Fluorine at the oxygen position (site 3 of 4) in SrB4O7 [Pmn21] (1 in every 28 substituted) was studied in DD-r2SCANH, where its calculated maximum bandgap in the neighbourhood of the Fermi energy equals 5.203 eV, its calculated occupied-unoccupied gap equals 5.055 eV, its net spin magnetisation per cell equals 1 Bohr magnetons and its maximum local spin moment equals 0.227 Bohr magnetons. In experiments on undoped SrB4O7 (orthorhombic Pmn21), the optical gap is 10.33 eV (optical absorption edge).
RbLiCrO4 [P63] was studied in DFT-HSE06, where its calculated maximum bandgap in the neighbourhood of the Fermi energy equals 4.400 eV and its calculated occupied-unoccupied gap equals 4.400 eV.
A neutral Zn vacancy (site 1 of 4) in Cd4Zn4Se7Te [Pmm2] (32-atom cell) was studied in vdW-DF-cx, where its calculated maximum bandgap in the neighbourhood of the Fermi energy equals 1.018 eV and its calculated occupied-unoccupied gap equals 0.000 eV.
Within r2SCANh, Mg7CoGe6O21 [P1] (large pair separation) (remark: doubtful) is found to have a calculated maximum bandgap in the neighbourhood of the Fermi energy of 2.511 eV.
pyrite-type CoPS was studied in DFT-HSE06, where its calculated maximum bandgap in the neighbourhood of the Fermi energy equals 2.103 eV and its calculated occupied-unoccupied gap equals 2.103 eV. In experiments on CoPS (pyrite-type derivative, tetragonal), the band gap is 0.4 eV (298 K).
Fr2MgH4 [I4/mmm] was studied in DFT (LDA), where its calculated maximum bandgap in the neighbourhood of the Fermi energy equals 2.361 eV and its calculated occupied-unoccupied gap equals 2.361 eV.
Be substituting for Mg in MgAs2 [I4122] (1 in 16) was studied in HSE03, where its calculated maximum bandgap in the neighbourhood of the Fermi energy equals 1.376 eV and its calculated occupied-unoccupied gap equals 1.376 eV.
Within DFT-HSE06, yttrium at the indium position in corundum-type In2S3 (1 in every 12 substituted) is found to have a calculated maximum bandgap in the neighbourhood of the Fermi energy of 1.613 eV and a calculated occupied-unoccupied gap of 1.613 eV. In the lab, undoped In2S3 (β, I41/amd) shows a band gap of 2.0 eV.
HfSi2C3 [P3m1] was studied in r2SCAN+rVV10, where its calculated maximum bandgap in the neighbourhood of the Fermi energy equals 1.193 eV and its calculated occupied-unoccupied gap equals 1.193 eV.
Iridium at the lead position in tetragonal PbTiO3 (1 in every 8 substituted) was studied in DFT-PBEsol, where its calculated maximum bandgap in the neighbourhood of the Fermi energy equals 1.401 eV and its calculated occupied-unoccupied gap equals 0.000 eV.
Within MS2, KNaHg2Br6 [R-3] is found to have a calculated maximum bandgap in the neighbourhood of the Fermi energy of 2.477 eV and a calculated occupied-unoccupied gap of 2.477 eV.
A neutral aluminum interstitial in GaAlNP [Pmn21] (32-atom simulation cell) was studied in DFT-HSE06, where its calculated maximum bandgap in the neighbourhood of the Fermi energy equals 0.884 eV and its calculated occupied-unoccupied gap equals 0.000 eV.
Within r2SCAN-L, BaOsCoO6 [P312] is found to have a calculated maximum bandgap in the neighbourhood of the Fermi energy of 0.477 eV and a calculated occupied-unoccupied gap of 0.477 eV.
Nitrogen at the boron position (site 4 of 4) in beta-B3Si (1 in every 24 substituted) was studied in DFT-PBEsol, where its calculated maximum bandgap in the neighbourhood of the Fermi energy equals 0.827 eV and its calculated occupied-unoccupied gap equals 0.000 eV. Experimentally, undoped B3Si (Imma) has a band gap of 2.0 eV (diffuse reflectance).
Cu3PS2Se2 [Pmn21] was studied in DFT-HSE06, where its calculated maximum bandgap in the neighbourhood of the Fermi energy equals 1.613 eV and its calculated occupied-unoccupied gap equals 1.613 eV.
Vanadium at the silicon position in stishovite (SiO2) [P42/mnm] (1 in every 16 substituted) was studied in DFT-r2SCAN, where its calculated maximum bandgap in the neighbourhood of the Fermi energy equals 1.337 eV and its calculated occupied-unoccupied gap equals 1.337 eV. In experiments on undoped SiO2 (P42/mnm), the optical gap is 8.75 eV (single crystal, 290 K, optical absorption threshold).